Computed values

1. Sr<sub>2</sub>ScTaO<sub>6</sub> [Amm2], +1.8% [001]/[100] shear strain: mBJ (remark: doubtful: the cell may not be fully relaxed) calculated smallest direct gap 2.827 eV
2. MgSnO<sub>2</sub> [I4mm]: LDA calculated smallest direct gap 1.928 eV
3. KSnP [P63mc]: GW (G₀W₀@PBE) calculated smallest direct gap 1.416 eV
4. Sr<sub>2</sub>H<sub>2</sub>ClBr [P4mm], pressure: 12 GPa: HSE06@PBE calculated smallest direct gap 4.179 eV
5. ordered Hg<sub>0.5</sub>Zn<sub>0.5</sub>S [P3m1]: HSE06 calculated smallest direct gap 0.912 eV
6. trigonal Se [P3121]: LDA (remark: doubtful: it relaxed to a cell whose proportions differ from the given one's by over 8%) calculated smallest direct gap 0.228 eV; vs observed: smallest direct gap = 1.95 eV (at an unstated temperature)
7. ordered W<sub>0.5</sub>Mo<sub>0.5</sub>Se<sub>2</sub> [Pmma], +1% biaxial strain parallel to (100): GFN1-xTB (tight binding) calculated smallest direct gap 1.403 eV; vs observed: unstrained W0.5Mo0.5Se2 (alloy, P63/mmc): smallest direct gap = 1.6 eV (80 K, reflectance)
8. CsPbBr<sub>2</sub>I [Amm2]: HSE06@PBE calculated smallest direct gap 2.100 eV
9. germanium carbide (GeC) [P6<sub>3</sub>mc], in the SiC lattice: GW (G₀W₀@PBEsol) calculated smallest direct gap 4.878 eV
10. As<sub>2</sub>Sb<sub>2</sub>SeTe<sub>5</sub> [Pm]: TPSS calculated smallest direct gap 0.380 eV
11. Li2TaNbO6 [R-3], +1% biaxial strain in the (0001) plane: GGA-PBE calculated smallest direct gap 2.937 eV
12. Cd<sub>2</sub>Zn<sub>2</sub>Se<sub>3</sub>Te [Cm]: GLLB-SC calculated smallest direct gap 0.956 eV